With GFN1-xTB (tight binding), we obtain for Ge3Sn3Si2 (Cm) a bulk modulus B_0 of 66 GPa.
Calculations on Cd8Te3Se5 (Cm) with HSE03 (remark: doubtful: it includes the strain energy of another functional's geometry) yield a ΔH_mix relative to CdTe (P63mc) and CdSe (P63mc) of 11.30 meV per atom.
With PBE, we obtain for a (0 0 1) slab of iron tellurate (Fe2TeO6) (P4_2/mnm) (17.9 Å film) (remark: not the ground state) a maximum spin magnetic moment on a single atom of 3.711 μB.
With PBE, we obtain for N_i^{0} in Ti8C5 (R-3m) (26-atom cell) (remark: doubtful: the average over energy may be far from the value at the Fermi level itself, and can even change the other way) a density of states within about 0.4 eV of the Fermi energy of 0.460 states/eV per atom.
With revPBE, we obtain for P_S (site 4 of 4) in iridium disulfide (IrS2) (Pnma) (1 in 32) a total spin magnetic moment of the cell of 0.962 μB and a maximum spin magnetic moment on a single atom of 0.336 μB.
Calculations on Sc_Y in a sheet of YCI (1 in 8) with PET-OMat-S (machine-learned potential) yield a substitutional energy of 0.46 eV.
With PBEsol, we obtain for Ag3NaI4 (P-43m) a ΔH_mix relative to AgI (F-43m) and NaI (F-43m) of 6.807 meV per atom.
Calculations on As_P (site 3 of 3) in Ga3P3H2 (R3m) (1 in 12) with PBE+D3(BJ) yield a theoretical widest DOS gap near the Fermi level E_F of 1.418 eV and a theoretical E_gap (HOMO-LUMO) of 1.418 eV.
Calculations on MnS (R-3m) with PBE yield a theoretical widest DOS gap near the Fermi level E_F of 0.709 eV and a theoretical E_gap (HOMO-LUMO) of 0.709 eV.
With rSCAN, we obtain for the (11-20) AlGaInP3 surface (P3m1) (7.9 Å film) (remark: doubtful: it includes the strain energy of another functional's geometry) a surface energy γ of 0.81 J/m2.
In the lab, bulk YNbO4 (C2/c) shows a band gap of 4.1 eV (powder, absorption edge and luminescence excitation). Calculations on the (001) surface of YNbO4 (P2/c) (7.9 Å film) with PBE0@PBE yield a theoretical E_g^dir of 6.442 eV.
As measured, La2SiO5 (P21/c) has an optical gap of 4.94 eV (undoped, indirect Tauc plot, diffuse reflectance). With r²SCAN+rVV10, we obtain for X1-lanthanum oxyorthosilicate a theoretical widest DOS gap near the Fermi level E_F of 5.105 eV and a theoretical E_gap (HOMO-LUMO) of 5.105 eV.